DFT results

Formula; Symmetry; Functional; V/N [Å3/atom]; measured
cubic perovskite CsMgCl3; -; DFT (r2SCAN); 26.2; -
Ta2H7SiAs3O18; #1; DFT (r2SCAN); 11.1; -
Hg3GaOF7; #156; r²SCAN+D4; 15.3; -
Li4BaAl; Cmcm; DFT (r2SCAN); 27.0; -
Ca2IrH6; Fm-3m; hybrid DFT (HSE06); 10.5; -
Ag3SCl; #160; r²SCAN+rVV10; 22.7; -
SrIn2P2; P63/mmc; r²SCAN+rVV10; 26.1; volume 25.86 Å³/atom (90 K, diffraction)
Cs2ZrSCl4; #123; DFT (r2SCAN); 35.1; -
hexagonal KW3O9; #191; DFT (r2SCAN); 13.8; -
HfAlGe; #63; DFT (r2SCAN); 17.7; -
Ti4InC2S; #187; DFT (r2SCAN); 13.8; -
Ba3HfSiSe7; #173; r²SCAN+rVV10; 30.9; -
Be2GeSe4; #82; r²SCAN+rVV10; 20.4; -
Ca5Al5Si3H2; #160; DFT (r2SCAN); 21.3; -
YP2O6F; I-42d; DFT (r2SCAN); 15.6; -
Ba3GeO; #176; hybrid DFT (HSE06); 31.2; -